Simulation summary

| Compound | Space group | System | Functional | Remark | Result | lab value |
|---|---|---|---|---|---|---|
| Ta4SnC2As | P-6m2 | - | MS-B86bl | - | average volume per atom 14.8 Å3/atom | - |
| PbSnO3 | C2/m | +1.5% biaxial strain in the (001) plane | r²SCAN+rVV10 | - | theoretical minimum direct energy gap 2.620 eV | unstrained PbSnO3 (Fd-3m): band gap = 2.8 eV (powder, UV-vis diffuse reflectance) |
| Ag3In2 | Fddd, orthorhombic | - | r²SCAN | - | formation energy 0.03 eV/atom | - |
| Ca3NiMnO6 | R-3c, rhombohedral | (11-20) biaxial strain, ε = -3.6% | TASK | not the ground state | total magnetic moment per atom 0.45 μB per atom | - |
| hexagonal Be3N2 | - | - | rSCAN | - | average volume per atom 6.7 Å3/atom | Be3N2 (Ia-3): volume = 6.75 Å³/atom (diffraction) |
| CaPtFeGe2 | I-4m2, tetragonal | at the lattice parameters of CaCuFeGe2 | PBEsol | - | theoretical bandgap energy 0.00 eV | - |
| C12H8O4S4 | C2221 | +2.4% biaxial strain in the (001) plane | SevenNet-l3i5+D3(BJ) (machine-learned potential) | - | average volume per atom 10.9 Å3/atom | unstrained C12H8O4S4 (C2221): volume = 11.22 Å³/atom (293 K, diffraction) |
| NaBaVF6 | P312, trigonal | (0001) biaxial strain, ε = -1% | HSE06 | - | theoretical bandgap energy 3.72 eV | - |
| AlSn2TaO6 | Fm-3m | on the lattice of ScSn2TaO6 | r²SCAN | - | average nearest-neighbor distance 2.190 Å; mean distance d_avg of the 6 nearest atoms from the Al site 2.017 Å | - |
| ZnY2Pd3 | P4/mmm, tetragonal | (001) biaxial strain, ε = +2% | HSE06 | - | average volume per atom 19.5 Å3/atom | - |
| K4Na2SbBi | P-6m2, hexagonal | -3.6% strain applied along the [1-100] axis | TASK | - | theoretical bandgap energy 1.66 eV | - |
| HfZrCo2B6 | C2/m, monoclinic | - | PBEsol | - | average volume per atom 9.1 Å3/atom | - |